r2SCAN+SOC gives the (100) surface of LaRhPdP2 (space group P4/nmm) (4.2 Å film) a work function Φ of 3.9 eV.
MACE-MPA-0 (machine-learned potential) predicts that Mg2Zn2Se3Te (space group Cm) has a GH of 19.28 GPa, a modulus of elasticity (Hill average) of 50.84 GPa, a νH of 0.319, a speed of sound (longitudinal, polycrystalline) of 4.159 km s⁻¹, a transverse elastic wave velocity in the polycrystal of 2.147 km s⁻¹ and an elastic Debye temperature θD of 238.6 K.
r2SCAN predicts that a neutral vacant Zn site (Va_{Zn}) in ZnWF₆ (space group R-3) (32-atom supercell) has a D(E) averaged from about 0.4 eV below to about 0.4 eV above EF of 0.608 states/eV per atom.
PBEsol gives NbVFe₂ (space group P4/mmm) a bulk elastic modulus of 242 GPa.
PBEsol gives Ge substituting for Ni (Ge_{Ni}) (next to 4 Co, 4 Ni and 4 Pd) in FeCo₂PdNi₄ (space group P-4m2) (on 1 of 16 sublattice sites) a D(E) averaged from about 0.4 eV below to about 0.4 eV above EF of 1.092 states/eV per atom, a degree of spin polarisation around EF of -53.85 %, a net spin magnetisation per cell of 33.17 μB and a max. atomic spin moment ms of 2.663 μB.
optB88-vdW gives neutral antisite Ge on the Si sublattice (Ge_{Si}) (site 3 of 3) in ordered Sn₀.₀₆₂₅Ge₀.₇₅Si₀.₁₈₇₅ (space group Pm) (32-atom cell, chemical potentials of the pure elements) an E_f of -0.1 eV.
r2SCAN+D3(BJ)+SOC predicts that As substituting for Se (As_{Se}) (site 3 of 4) in Cd₂HgSe₂Te (space group Cm) (on 1 of 12 sublattice sites) (remark: doubtful: it includes the strain energy of another functional's geometry) has a substitutional energy of 1.7 eV.
r2SCAN predicts that a neutral vacant Nb site (Va_{Nb}) (site 1 of 2) in Nb₄GeSe₈ (space group P-1) (26-atom cell, chemical potentials of the pure elements) (remark: doubtful: it includes the strain energy of another functional's geometry) has an E_f of 3.3 eV.
r2SCAN+SOC gives the (110) surface of V5Pd (space group C2/m) (11.4 Å film) a D(E) averaged from about 0.2 eV below to about 0.2 eV above EF of 0.929 states/eV per atom.
PET-MAD-S 1.6 (machine-learned potential) gives YPd₂Si (space group P6₃/mmc) a formation energy per atom of -1.0 eV per atom.
Experiment gives bulk Bi2Se2Te (alloy, R-3m) a band gap of 0.25 eV (ARPES at 10-80 K). HISS+SOC predicts that Bi₂Se₂Te(100) (space group Immm) (d_slab = 10.6 Å) has a calculated band gap Eg of 0.4 eV.
PBEsol gives a neutral vacant Pd site (Va_{Pd}) (site 1 of 5) in NbPd₁₄Au (space group P4/mmm) (32-atom cell, chemical potentials of the pure elements) an E_f of 1.8 eV.